DFT results

NbO2 (space group I41/amd, tetragonal), -1.5% equibiaxial strain in (001)
functional: PBE
mean atomic volume: 12 Å3/atom
lab value: unstrained NbO2 (I41/a): volume = 11.68 Å³/atom (diffraction)

SnP3 (space group R-3m)
functional: PBEsol
density of states N(E) averaged over approximately E_F ± 0.2 eV: 0.232 states/eV per atom

PbSc2B2S7 (space group R32, rhombohedral)
functional: r2SCAN
mean atomic volume: 30 Å3/atom

Ni2InAs (space group Pmn21, orthorhombic)
functional: PBE
mean atomic volume: 15 Å3/atom

antifluorite Li2Se (space group Fm-3m, cubic)
functional: PBEsol
calculated minimum vertical band gap: 3.368 eV

YSc2N3 (space group Immm), at 2 GPa
functional: PET-OMAD-S (machine-learned potential)
remark: without LO-TO splitting
highest Γ-point phonon frequency: 559 cm⁻¹

wurtzite InSb, uniaxial strain ε = +3.6% along [11-20]
functional: PBE
lowest optical phonon frequency at Γ (imaginary shown as negative): 29.05 cm⁻¹

γ-CuBr (space group F-43m, cubic)
functional: PBEsol
conduction-band effective mass: 0.11 m0
lab value: electron mass = 0.28 m_e (from emission band temperature shift, exciton-electron collision emission)

ZrMn2 (space group P63/mmc, hexagonal), same cell size and shape as TiMn2
functional: LAK
density of states N(E) averaged over approximately E_F ± 0.4 eV: 1.077 states/eV per atom

K2RbBiBr6 (space group Fm-3m, cubic)
functional: PBEsol0
calculated bandgap: 4.9 eV

MnFe2Co (space group P2/m, monoclinic), biaxially strained by +2% in the (001) plane, cell otherwise fixed
functional: LDA
density of states N(E) averaged over approximately E_F ± 0.2 eV: 1.467 states/eV per atom
spin polarisation near the Fermi level: 27.50 %
highest spin magnetic moment among all atomic sites: 2.240 μB

Pb2WO5 (space group C2/m)
functional: PBEsol
mean atomic volume: 17 Å3/atom

Ga2AlN3 (space group Cmc21, orthorhombic), -2.4% equibiaxial strain in (001)
functional: PBEsol
maximum first-shell bond length around aluminum: 1.889 Å
out-of-plane strain normal to (001): 1.196 %

WNbS2Se2, ultrathin sheet
functional: PBE
vacuum work function: 5.6 eV

InGa2Al3P6 (space group Pm, monoclinic)
functional: MACE-MPA-0 (machine-learned potential)
lowest optical phonon frequency at Γ (imaginary shown as negative): 65.85 cm⁻¹

tetragonal YOCl (space group P4/nmm, tetragonal), +3% equibiaxial strain in (110)
functional: PBE
cell parameter a: 3.937 Å
c-axis lattice parameter: 6.959 Å
crystal density: 4.325 g/cm³
average nearest-neighbour interatomic distance: 2.529 Å
shortest O nearest-neighbour distance: 2.260 Å
maximum first-shell bond length around oxygen: 2.260 Å
lab value: unstrained YOCl (PbFCl type, P4/nmm): a = 3.903, c = 6.597 Å

MoCrGe2S2 (space group P2/m, monoclinic)
functional: r2SCAN
remark: not the ground state
magnetic moment: 0.3 Bohr magnetons per atom

Ag2ClF (space group P4/mmm, tetragonal)
functional: SevenNet-l3i5 (machine-learned potential)
mean atomic volume: 19 Å3/atom

CdZnSe2 (space group P-4m2, tetragonal)
functional: LDA
lowest optical phonon frequency at Γ (imaginary shown as negative): 54.32 cm⁻¹

Zn4S3Se (space group P3m1, trigonal), at 4.5 GPa
functional: Stillinger-Weber (force field)
remark: without LO-TO splitting
highest Γ-point phonon frequency: 486 cm⁻¹

HfZr2TiSi4 (space group Pm, monoclinic), +0.8% equibiaxial strain in (100)
functional: PBEsol
density of states N(E) averaged over approximately E_F ± 0.2 eV: 0.266 states/eV per atom
elastic strain energy: 1.843 meV/atom
mean in-plane normal stress in the tension-positive convention: 2.541 GPa

Rb3CrF6 (space group I4/mmm)
functional: PBE+U
magnetic moment: 0.3 Bohr magnetons per atom

NaSn2As2 (space group R-3m)
functional: PBEsol
heat of formation: -0.3 eV/atom

Gd5Ni2Al2 (space group Pbam)
functional: PBE+U
cell parameter a: 7.142 Å
b: 14.25 Å
c-axis lattice parameter: 4.170 Å